{"compound": "orthorhombic VTaO₅", "space_group": "Pmc2₁", "method": "GGA-PBE", "mass density [g/cm³]": 4.612, "mean nearest-neighbour distance [Å]": 1.790, "unit cell dimension a [Å]": 3.453, "b [Å]": 5.496, "unit cell dimension c [Å]": 11.83, "average distance from the V site to its 5 nearest neighbors [Å]": 1.820}
{"compound": "tetragonal ordered Ba₀.₅Sr₀.₅PbO₃", "space_group": "P4mm", "method": "r2SCAN meta-GGA", "E_f [eV per atom]": -1.89}
{"compound": "triclinic ordered Ga₄Sn₀.₅Ge₀.₅O₈", "space_group": "P1̄", "system": "under biaxial strain of -1% in the (010) plane", "method": "SCAN", "remark": "doubtful", "directionally averaged hole effective mass (harmonic mean) [m0]": 3.186}
{"compound": "orthorhombic MoO₃ (molybdenum trioxide)", "space_group": "Cmcm", "system": "at 4 GPa", "method": "optB88-vdW", "atomic volume [Å³/atom]": 11.9, "measured": "MoO3 (Pnma) at ambient pressure: volume 12.68 Å³/atom (diffraction)"}
{"compound": "NbMoS4", "space_group": "P-6m2", "system": "+2% biaxial strain in the (0001) plane", "method": "GFN1-xTB (tight binding)", "DOS at the Fermi level [states/eV per atom]": 1.032, "ΔE vs. the undeformed cell [meV/atom]": 7.203, "⟨σ∥⟩ (tension positive) [GPa]": 3.115}
{"compound": "hexagonal AgCaAs", "space_group": "P6̄2m", "system": "under biaxial strain of -1.6% in the (0001) plane", "method": "GGA-PBE", "ΔE vs. the undeformed cell [meV/atom]": 4.225, "⟨σ∥⟩ (tension positive) [GPa]": -1.945}
{"compound": "monoclinic ordered In₀.₅Ga₀.₂₅Al₀.₂₅As", "space_group": "Cm", "system": "lattice fixed to that of In₂GaAlP₄", "method": "HSE06@PBE", "calculated energy gap [eV]": 1.66}
{"compound": "trigonal Hf₃S₅Se", "space_group": "P3m1", "method": "optB88-vdW", "electron effective mass [m0]": 0.58}
{"compound": "Hf4VC5", "space_group": "I4/mmm", "method": "GGA-PBEsol", "density of electronic states g(E) within roughly 0.2 eV on either side of the Fermi level [states/eV per atom]": 0.281}
{"compound": "orthorhombic WTiCN", "space_group": "Pmm2", "method": "PET-MAD-S 1.6 (machine-learned potential)", "E_f [eV per atom]": -0.76}
{"compound": "BaGeO₂", "system": "2D sheet", "method": "GGA-PBE", "calculated energy gap [eV]": 2.07}
{"compound": "Pt4GeSi3", "space_group": "Cmc21", "system": "+1% biaxial strain in the (001) plane", "method": "GGA-PBEsol", "calculated energy gap [eV]": 0.00}
{"compound": "monoclinic CoIrSi₂", "space_group": "P2₁", "system": "ε_[001] = +2.4%, uniaxial", "method": "GGA-PBEsol", "ΔE vs. the undeformed cell [meV/atom]": 3.410, "uniaxial stress σ (positive in tension) [GPa]": 3.675}
{"compound": "orthorhombic Mg₃SSeTe", "space_group": "Imm2", "method": "GGA-PBE", "mass density [g/cm³]": 3.101, "mean nearest-neighbour distance [Å]": 2.585, "unit cell dimension a [Å]": 4.307, "b [Å]": 4.310, "unit cell dimension c [Å]": 17.98, "average distance from the Mg site to its 4 nearest neighbors [Å]": 2.628}
{"compound": "fluorite-type lead fluoride", "system": "initial space group Aea2", "method": "PET-MAD-S 1.6 (machine-learned potential)", "atomic volume [Å³/atom]": 17.4, "measured": "volume 17.38 Å³/atom (diffraction)"}
{"compound": "tetragonal ordered Mg₀.₅Zn₀.₅O", "space_group": "P4̄m2", "method": "SevenNet-0 (machine-learned potential)", "E_f [eV per atom]": -2.06}
{"compound": "TiMoTe4", "space_group": "C2/m", "system": "-2% uniaxial strain along [010]", "method": "DFT-LDA", "density of electronic states g(E) within roughly 0.4 eV on either side of the Fermi level [states/eV per atom]": 0.738}
{"compound": "MoNi", "space_group": "R-3m", "method": "PW91", "density of electronic states g(E) within roughly 0.2 eV on either side of the Fermi level [states/eV per atom]": 1.278, "mean Fermi velocity ⟨vF⟩ [10⁵ m/s]": 4.050}
{"compound": "tetragonal Ba₂F₂ClI", "space_group": "P4mm", "system": "ε_[110] = -0.5%, uniaxial", "method": "DFT-LDA", "atomic volume [Å³/atom]": 24.4}
{"compound": "monoclinic HfSi₃O₈", "space_group": "C2/m", "system": "+0.75% shear deformation between [010] and [100]", "method": "GGA-PBEsol", "mean nearest-neighbour distance [Å]": 1.808, "shortest O–neighbor distance in the first coordination shell [Å]": 1.757, "longest O–neighbour distance in the first coordination sphere [Å]": 1.903}
{"compound": "K2NiF4-type strontium orthostannate", "space_group": "I4/mmm", "system": "under biaxial strain of +1.6% in the (110) plane", "method": "r2SCAN meta-GGA", "unit cell dimension a [Å]": 4.071, "unit cell dimension c [Å]": 12.86, "mass density [g/cm³]": 5.580, "mean nearest-neighbour distance [Å]": 2.171, "shortest Sn–neighbor distance in the first coordination shell [Å]": 2.036, "longest Sn–neighbour distance in the first coordination sphere [Å]": 2.086, "measured": "unstrained Sr2SnO4 (K2MgF4 type, I4/mmm): a = 4.037, c = 12.53 Å"}
{"compound": "monoclinic ordered W₀.₅Mo₀.₅SSe", "space_group": "Cm", "system": "under biaxial strain of -1.5% in the (100) plane", "method": "GFN1-xTB (tight binding)", "remark": "doubtful: it relaxed to a cell whose proportions differ from the given one's by over 8%", "directionally averaged hole effective mass (harmonic mean) [m0]": 0.973, "ΔE vs. the undeformed cell [meV/atom]": 5.030, "⟨σ∥⟩ (tension positive) [GPa]": -3.061}
{"compound": "tetragonal Ir₉NbTaTi", "space_group": "P4mm", "method": "GGA-PBE", "mass density [g/cm³]": 19.04, "mean nearest-neighbour distance [Å]": 2.754, "unit cell dimension a [Å]": 3.908, "unit cell dimension c [Å]": 11.71, "average distance from the Ir site to its 12 nearest neighbors [Å]": 2.763}
{"compound": "eta2-CuAl", "space_group": "C2/m", "system": "ε_[001] = +3%, uniaxial", "method": "MACE-MPA-0 (machine-learned potential)", "atomic volume [Å³/atom]": 14.2, "measured": "unstrained CuAl (C2/m): volume 14.03 Å³/atom (diffraction)"}
{"compound": "Cd5HgS6", "space_group": "P3m1", "system": "+2.25% shear strain between [0001] and [11-20]", "method": "r2SCAN meta-GGA", "calculated energy gap [eV]": 1.04}
{"compound": "Ga2Al2P3As", "space_group": "Amm2", "method": "GGA-PBEsol", "E_f [eV per atom]": -0.45}
{"compound": "orthorhombic TiSiO₄ (titanium orthosilicate)", "space_group": "Pmn2₁", "method": "GGA-PBEsol", "remark": "without LO-TO splitting", "maximum zone-center phonon frequency (no LO-TO splitting) [1/cm]": 885}
{"compound": "CaCrCl5", "space_group": "C2/c", "system": "spins alternating (001) planes", "method": "GGA-PBE", "remark": "doubtful: it includes the strain energy of another functional's geometry", "total energy with respect to the ferromagnetically initialized calculation [meV per Cr atom]": 8.57}
{"compound": "rhombohedral ordered Bi₂S₁.₅Te₁.₅", "space_group": "R3m", "method": "PBE+D3(BJ)", "remark": "doubtful: the gap is so narrow that the bands may be inverted", "directionally averaged hole effective mass (harmonic mean) [m0]": 0.445}
{"compound": "trigonal Hg₃SSeTe", "space_group": "P3m1", "method": "revPBE+D3(BJ)", "remark": "doubtful: it includes the strain energy of another functional's geometry", "E_f [eV per atom]": -0.07}
{"compound": "tetragonal ordered Rb₀.₅K₀.₅Cl", "space_group": "P4/mmm", "system": "ε_[001] = -2.4%, uniaxial", "method": "GGA-PBE", "calculated minimum direct band gap [eV]": 4.890}
{"compound": "monoclinic TaFeO₂Se₂", "space_group": "P2/m", "system": "ε_[001] = +1.5%, uniaxial", "method": "AM05", "magnetic moment [μB per atom]": 0.00}